| compound | space group | case | measured | theory | result |
|---|---|---|---|---|---|
| AlN | Fm-3m | +1.2% biaxial strain in the (001) plane | AlN (F-43m): smallest direct gap = 5.93 eV (film, spectroscopic ellipsometry) | GLLB-SC | calculated direct band gap 7.664 eV |
| ScInN2 | R-3m | - | - | optB88-vdW | calculated direct band gap 1.329 eV |
| CsYS2 | R-3m, #166 | - | - | DD-r2SCANH | calculated direct band gap 4.317 eV |
| GeSi2 | P-3m1 | +1% biaxial strain in the (0001) plane | - | r2SCANh | calculated direct band gap 1.740 eV |
| GaAlB3N5 | R3m, #160 | 20 GPa | - | DD-r2SCANH+SOC | calculated direct band gap 5.658 eV |
| In3AsS3 | Cm, #8 | - | - | GGA-PBEsol | calculated direct band gap 0.353 eV |
| CsNaCd2P2 | P-3m1 | - | - | HSE | calculated direct band gap 1.020 eV |
| ScGa2AlN4 | Amm2, #38 | uniaxial strain ∥ [100]: +1.5% | - | HSE | calculated direct band gap 3.890 eV |
| Ba4SbCl5 | Immm, #71 | cell parameters taken from Ba4AsCl5 | - | vdW-DF-C09 | calculated direct band gap 1.238 eV |
| GaAl2As3 | I-4m2, #119 | 2 GPa | - | GW (G₀W₀@r2SCAN) | calculated direct band gap 2.315 eV |
| CsKPbF6 | P3m1 | -1% biaxial strain in the (0001) plane | - | GGA-PBEsol | calculated direct band gap 3.718 eV |
| magnesium boronitride | P4/mmm, #123 | - | - | TPSSh | calculated direct band gap 1.124 eV |
| CaPbCl2I2 | P-1 | - | - | HSE | calculated direct band gap 4.086 eV |
| Li2Ag2SeTe | P-6m2, #187 | - | - | r2SCAN0 | calculated direct band gap 1.406 eV |
| ZnS | P3m1 | +1.6% biaxial strain in the (0001) plane | unstrained ZnS (sphalerite, F-43m): band gap = 3.6 eV (at Γ) | r2SCAN-L | calculated direct band gap 2.319 eV |
| AlBiSbInO6 | R3, #146 | 2 GPa | - | GW (G₀W₀@HSE06) | calculated direct band gap 4.725 eV |
| CaTe | P63/mmc | - | - | HSE | calculated direct band gap 2.876 eV |
| Ga3AlBP5 | R3m, #160 | uniaxially strained by -2.25% along [11-20], zero transverse strain | - | HSE | calculated direct band gap 1.529 eV; strain energy per atom 5.377 meV per atom; σ (uniaxial, tension positive) -4.184 GPa |
| InSiCN | P3m1 | - | - | LDA | calculated direct band gap 1.695 eV |
| CdHg2ZnS4 | R3m, #160 | - | - | HISS+SOC | calculated direct band gap 1.648 eV |
| K2HfH6 | P-62m, #189 | - | - | DD-r2SCANH | calculated direct band gap 6.503 eV |
| Ga2Al3Sb3As2 | Imm2 | - | - | HSE | calculated direct band gap 1.354 eV; hole effective mass (harmonic mean over directions) 0.264 m_e |
| ilmenite-type zinc tin trioxide | - | - | band gap = 3.7 eV (powder, optical absorption) | RS-DDH | calculated direct band gap 4.062 eV |
| Ge4SF6 | R3, #146 | 4.5 GPa | - | rVV10 | calculated direct band gap 2.874 eV |
| Al2PBi | Pmc21, #26 | - | - | LDA | calculated direct band gap 0.284 eV |
| MgLu2HfO6 | R-3 | - | - | optB86b-vdW | calculated direct band gap 4.384 eV |
| Cs2Al2P2S | C2/m, #12 | +2% biaxial strain parallel to (001) | - | HSE | calculated direct band gap 2.765 eV; strain energy per atom 5.381 meV per atom; average in-plane stress (σxx + σyy)/2 (tensile > 0) 1.482 GPa |
| stannite-type AZTS | - | +1.5% (001) biaxial strain, out-of-plane dimension fixed | - | GW (G₀W₀@r2SCAN) | calculated direct band gap 1.307 eV |
| Pb3Bi2S6 | R-3m, #166 | - | - | LDA | calculated direct band gap 0.427 eV |
| YZnAsO | P4/nmm | on the lattice of LaZnAsO | unstrained YZnAsO (P4/nmm): band gap = 1.9 eV (optical) | HSE | calculated direct band gap 1.686 eV |
| CuPt-ordered InAlP2 | R3m, #160 | 6 GPa | Al0.5In0.5P (alloy, F-43m): smallest direct gap = 2.61 eV (film, 6e+17 carriers per cm³, p-type cladding layer in laser structure, photoreflectance) | RS-DDH | calculated direct band gap 2.689 eV |
| elpasolite Cs2KGaF6 | - | - | - | DD-r2SCANH | calculated direct band gap 11.78 eV |